r2SCAN run on SrMg5Sn3 in Cmcm finished: highest vibration at Γ, without the longitudinal shift = 309 cm⁻¹, lowest optical vibration = 50 cm⁻¹, frequency of Sr in step with its own copies = 77 cm⁻¹
r2SCAN run on Ti2SiAs3 in P-4m2 finished: formation energy = -0.7 eV/atom
HSE06 run on AlSbCl6 in P63 finished: computed least direct gap = 5.21 eV
PBEsol, at 300 K with vibrations run on Ni3CdN in Pm-3m finished: volume at 300 K with vibrations by PBEsol = 11.09 Å³ per atom [observed: volume 11.40 Å³/atom (diffraction)]
r2SCAN run on potassium trichloride in Pnnm finished: volume = 30 Å³/atom
strained cells' stresses (r²SCAN) run on LiRhSeS in P-3m1, temperature: 300, bands: hse06, carriers: holes, doping: 19 finished: longitudinal modulus, as AMSET was given it = 119 GPa
r2SCAN run on PbTeF6 in Fdd2 finished: magnetic moment = 0.0 μB/atom
r²SCAN+rVV10 run on sodium hexafluoroaluminate in R3 finished: density = 2.98 g/cm³, energy above competing phases = 16 meV/atom, cohesive energy = 4.67 eV/atom [observed: Na3AlF6 (cryolite, P21/c): density 2.97 g/cm³ (298 K)]